DFT results

Within r2SCAN+rVV10, Ag<sub>4</sub>Sn in I4/m is found to have a shear modulus of 27 GPa and a Young's modulus of 75 GPa.
niningerite (magnesium sulfide) was studied in HSE06+D3, where its volume equals 17 Å³ per atom. Experimentally, it has a volume of 17.61 Å³/atom (diffraction).